Lattice constant c, by material and method

rhombohedral GeSe: lab: 10.01 Å (powder XRD) | calculated: GGA-PBEsol 9.84 Å; GGA-PBE 10.37 Å; LDA 9.779 Å; rev-vdW-DF2 10.2 Å
HoOF (R-3m): lab: 18.95 Å (rhombohedral, hexagonal axes); 18.935 Å (powder X-ray diffraction) | calculated: GGA-PBEsol 18.81 Å
Li2MoF6 (P42/mnm): lab: 9.191 Å (diffraction) | calculated: GGA-PBE 9.38 Å
CaNi3 (R-3m): lab: 24.45 Å (trigonal, hexagonal setting, powder, X-ray diffraction); 24.44 Å (trigonal PuNi3 type, single crystal, powder XRD) | calculated: r²SCAN 24.08 Å
Zr2Zn (I4/mmm): lab: 11.26 Å (MoSi2 type) | calculated: GGA-PBEsol 11.15 Å; LDA 12.42 Å; GGA-PBE 11.34 Å; r²SCAN 11.3 Å
Ba3Lu4O9 (R3): lab: 24.753 Å (diffraction) | calculated: r²SCAN 24.87 Å; HSE 24.99 Å
dolomite-type CdMgC2O6 (R-3): lab: 15.641 Å (dolomite type); 15.697 Å (powder XRD); 15.688 Å (295 K, powder XRD) | calculated: r²SCAN 15.54 Å; GGA-PBEsol 15.47 Å; GGA-PBE 15.85 Å
NaNiO6I (P312): lab: 5.148 Å (trigonal, powder diffraction) | calculated: HSE 5.28 Å; r²SCAN 5.189 Å
SmPd2Ga2 (I4/mmm): lab: 10.414 Å (298 K, diffraction) | calculated: GGA-PBE 10.82 Å; LDA 10.82 Å
Ba2Ti2Fe2As4O (I4/mmm): lab: 27.344 Å (intergrowth of BaFe2As2 and BaTi2As2O); 27.344 Å (298 K, diffraction) | calculated: GGA-PBEsol 26.47 Å
Cs2ThCl6 (P-3m1): lab: 6.038 Å (diffraction); 6.026 Å (K2GeF6 type) | calculated: r²SCAN 6.09 Å
Sc6IrTe2 (P-62m): lab: 3.861 Å (polycrystal, 295 K, powder X-ray diffraction) | calculated: r²SCAN 3.838 Å